Computed values

We ran r2SCAN on Ta₄V₃ (P6/mmm) and found that its volume is 16.2 Å³ per atom.
We ran r2SCAN on ZnTiN₂ (I-42d) and found that its volume is 12.0 Å³ per atom.
We ran PET-MAD-S 1.6+D3(BJ) (machine-learned potential) on thiourea (CH4N2S) (Pnma) (-1.2% uniaxial strain along [001]) and found that its volume is 10.4 Å³ per atom. Experiment gives unstrained CH4N2S (Pnma) a volume of 11.27 Å³/atom (diffraction).
We ran r2SCAN on Ca2Pd3AgGa4 (P-4m2) (-0.5% biaxial strain in the (001) plane) and found that its volume is 19.1 Å³ per atom.
We ran PBEsol on NaFeAlH₆ (P312) (-0.75% biaxial strain in the (0001) plane) and found that its volume is 8.8 Å³ per atom.
We ran r2SCAN on TiVN₂ (R-3m) (-0.75% biaxial strain in the (0001) plane) and found that its volume is 9.0 Å³ per atom.
When Ni₆AgAl₂ (Fmmm) is calculated with PBEsol, the volume is 11.6 Å³ per atom.
When Ga₇N₂P₂As₃ (Cm) is calculated with r2SCAN, the volume is 18.2 Å³ per atom.
When InTa₃Bi₅ (P6/mmm) is calculated with PET-OMat-S (machine-learned potential), the volume is 29.1 Å³ per atom.
We ran PET-OMat-S (machine-learned potential) on CoGe₂ (P4₂/mnm) (+3% biaxial strain in the (001) plane) and found that its volume is 17.6 Å³ per atom.
We ran r2SCAN+D3(BJ) on Sb₂Se₂Te (R-3m) (at 2 GPa) and found that its volume is 27.4 Å³ per atom. In the lab, Sb2Se2Te (R3m) at ambient pressure shows a volume of 28.79 Å³/atom (diffraction).
We ran HSE06 on Al4N2AsSb (Pmm2) and found that its volume is 16.4 Å³ per atom.
We ran PBEsol on Mg₂Co₂Si (P4/mbm) and found that its volume is 13.9 Å³ per atom.
When HgMg₂Zn₂SeTe₄ (Cm) is calculated with PET-OMAD-S (machine-learned potential), the volume is 30.1 Å³ per atom.
We ran PBEsol on CrGaBr₂F (P4/mmm) (spins alternating (110) planes) and found that its volume is 21.5 Å³ per atom.
We ran LDA on TaAs₂SbO₁₀ (Fmm2) (at 8 GPa) and found that its volume is 10.9 Å³ per atom.